Compound, Space group, System, Functional, Remark, Result, experiment
hexagonal Sc4InGaN2 (scandium indium gallium nitride), P-6m2, "(11-20) slab, 6.4 Å thin film", LDA, -, work function Φ 3.1 eV, -
rhombohedral BaPd2Au intermetallic, R-3m, "(10-10) slab, 8.0 Å thin film", PBEsol, -, work function Φ 3.8 eV, -
rhombohedral Zr2Ti2CN3, R3m, "(11-20) slab, 7.8 Å thin film", MGGAC, -, work function Φ 2.8 eV, -
tetragonal Ag2ClI, I-42d, -, optPBE-vdW, -, cell volume per atom 32 Å^3/atom, -
monoclinic SrYAuS3 (strontium yttrium gold sulfide), P21/m, -, r2SCAN, doubtful, conduction-band effective mass 0.43 m0, -
triclinic NbSe2Cl2, P-1, -, r²SCAN+D3(BJ), -, cell volume per atom 24 Å^3/atom, volume 23.68 Å³/atom (diffraction)
SrPd4Si4, -, "(100) film, about 8 Å thick (on the ordered crystal's own axes), with Ni for the outermost Pd", HSE12s+SOC, -, work function Φ 4.2 eV, -
tetragonal TaW2 intermetallic, I4/mmm, -, MS1, -, density of states within about 0.4 eV of the Fermi energy 0.412 states/eV per atom, -